DFT results

Within r²SCAN, a (10-10)-oriented slab of KCoCl3 (~12 Å thick, indexed on the ordered crystal's axes, outermost K replaced by Cs) is found to have a largest on-site spin moment of 2.610 μB.
Vanadium incorporated on the titanium sublattice in monoclinic Sc3Ti2TaN6 [C2/m, no. 12] (site fraction 1/6) was studied in GGA-PBEsol (remark: doubtful), where its largest on-site spin moment equals 0.548 μB.
spinel MnO2 was studied in r²SCAN+rVV10 (remark: not the ground state), where its largest on-site spin moment equals 2.699 μB. Experiment gives MnO2 (P42/mnm) an ordered moment of 2.34 μB (for Mn).
Within r²SCAN+D3(BJ), orthorhombic NaCuF3(100) surface [Pnma, no. 62] (film thickness 11.1 Å) is found to have a largest on-site spin moment of 0.781 μB.
Within r²SCAN, tetragonal Ba3Er2O5Cl2 [I4/mmm, no. 139] is found to have a largest on-site spin moment of 2.924 μB.
trigonal CsCrVCl6(11-20) surface [P312, no. 149] (film thickness 12.4 Å) was studied in HSE, where its largest on-site spin moment equals 3.536 μB.
rhombohedral BaNi2V2O8 [R-3, no. 148] was studied in GGA-PBEsol, where its largest on-site spin moment equals 1.363 μB. Experiment gives BaNi2V2O8 (R-3) an ordered moment of 1.55 μB (for Ni, at 8 K, by neutron diffraction, on a powder).
rhombohedral Rb2AgCrCl6 [R-3, no. 148] was studied in r²SCAN+rVV10, where its largest on-site spin moment equals 2.851 μB.
rhombohedral Ag3CuF8 [R-3m, no. 166] was studied in GGA-PBEsol, where its largest on-site spin moment equals 0.659 μB.
A (11-20)-oriented slab of VGaO2 (~8 Å thick, indexed on the ordered crystal's axes, outermost Ga replaced by In) was studied in HSE (remark: doubtful), where its largest on-site spin moment equals 1.574 μB.
Within r²SCAN+rVV10, the (110) surface of Fr2Ni3S4 [Fmmm] (5.1 Å film) is found to have a largest on-site spin moment of 0.813 μB.
Within MGGAC, chromium incorporated on the titanium sublattice in lithium niobate-type MgTiO3 (site fraction 1/8) (remark: doubtful: differences from other cells or methods may come from unequal k-meshes, smearings or other settings) is found to have a largest on-site spin moment of 1.952 μB.